First-principles data

DFT (PBEsol) run on Ba₂RhPdSn₄ (No. 38), +1.5% equibiaxial strain in (100) finished: volume = 26.7 Å³ per atom
DFT (PBEsol) run on Yb₄SiSe₃ (No. 139) finished: volume = 23.5 Å³ per atom
OFR2 run on Nb₃Au₂ (No. 139), -3% [001] uniaxial strain finished: volume = 17.2 Å³ per atom [expt.: unstrained Nb3Au2 (I4/mmm): volume = 17.34 Å³/atom (diffraction)]
r²SCAN+D3(BJ) run on C18H12Br4 (P-1), +1.2% biaxial strain in the (001) plane finished: volume = 12.9 Å³ per atom